Computed values

With r2SCAN+D3(BJ)-ATM, we obtain for monoclinic Mg2CdZn3O6 in Cm a ΔHf of -1.96 eV atom⁻¹.
With WC, we obtain for the (110) surface of CsCl-type RhIn in Pm-3m (11.3 Å film) a DOS near EF (about ±0.2 eV) of 0.406 states/eV per atom.
With HSE06@PBE, we obtain for a rhombohedral InGaS3(10-10) slab in R32 (film thickness 3.7 Å) a VBM depth below vacuum of 7.08 eV.
With MACE-MPA-0 (machine-learned potential), we obtain for cubic Tl3Ag in Fm-3m a Voigt–Reuss–Hill shear modulus of 0.59 GPa, a Young's modulus (Voigt–Reuss–Hill average) of 1.76 GPa, a highest zone-center phonon frequency of the computed cell of 61.81 cm-1 and a Poisson's ratio (Voigt–Reuss–Hill average) of 0.490.
With PBE+D3(BJ), we obtain for a sheet of MgSn2O3 in C2/m (2 layers) an E_vac − E_CBM of 3.12 eV.
Calculations on a neutral Mo vacancy defect (Vac_{Mo}) in hexagonal ordered W0.5Mo0.5Se2 in P-6m2 (+0.75% biaxial (0001) strain, 24-atom supercell, elemental reference states) with PBE+D3(BJ) yield a defect formation energy of 5.33 eV.
Calculations on orthorhombic Li4SrCaNb4O14 in Amm2 with MACE-MPA-0+D3(BJ) (machine-learned potential) yield a highest zone-center phonon frequency of the computed cell of 867.8 cm-1.
When HgTe (F-43m) is measured, the volume is 33.85 Å³/atom (diffraction). With PET-OMAD-S (machine-learned potential), we obtain for cubic HgTe in F-43m a mean atomic volume of 34.7 Å^3/atom.
Calculations on a neutral Li interstitial defect (Li_{i}) in monoclinic ordered Hf0.25Ti0.75O2 in P2 (24 atoms per supercell, pure elements as reference) with PET-OMat-S (machine-learned potential) yield a defect formation energy of -0.99 eV.
Calculations on monoclinic CoNiGeSi in P21 with r2SCAN yield a DOS near EF (about ±0.2 eV) of 0.421 states/eV per atom.
With PET-OMAD-S (machine-learned potential), we obtain for Al substituting for Hg in potarite (PdHg) in P4/mmm (1 in 16) a substitutional energy of -1.10 eV.
Calculations on an orthorhombic YbH2(110) slab in Pnma (film thickness 5.9 Å) with r2SCAN (remark: 4f levels left out) yield an E_vac − E_CBM of 1.48 eV.